Computed values

orthorhombic Ba3Ti2SnO9 (space group Cmmm, #65)
functional: rigid-ion Morse (force field)
softest optical mode frequency at q = 0 (negative if unstable): 94.21 cm⁻¹

monoclinic Sc2YGa3N6 (space group Pm, #6)
functional: MACE-MPA-0 (machine-learned potential)
softest optical mode frequency at q = 0 (negative if unstable): -159.1 cm⁻¹

hexagonal Cd3Y2Al3 (space group P-6m2, #187), in the unit cell of Cd3Y2In3
functional: DFT (PBEsol)
mean nearest-neighbor separation: 2.941 angstrom
first-shell ⟨d⟩ at the Al site: 3.234 angstrom

rhombohedral K4ZnBiAs (space group R3m, #160), +1% biaxial strain parallel to (10-10), zero out-of-plane strain
functional: DFT (PBE)
remark: without LO-TO splitting
highest Γ-point phonon frequency: 282 cm⁻¹

Be2Cd4SeTe5 (space group Pmm2)
functional: PET-MAD-S 1.6 (machine-learned potential)
softest optical mode frequency at q = 0 (negative if unstable): 28.39 cm⁻¹

tetragonal NbNi9Al2 (space group P4/mmm, #123), uniaxially strained by +1.5% along [100]
functional: DFT (PBEsol)
calculated bandgap: 0.00 eV

tetragonal BaSrTi2O6 (space group P4/mmm, #123), in the unit cell of BaSrHf2O6
functional: r2SCAN meta-GGA
calculated min. direct gap: 2.085 eV
experiment: BaSrTi2O6 (alloy, Pm-3m): smallest direct gap 3.96 eV (film, optical transmittance)

SnCdSSe, sheet, -0.8% biaxial strain in its plane
functional: DFT (PBEsol)
remark: without LO-TO splitting
highest Γ-point phonon frequency: 264 cm⁻¹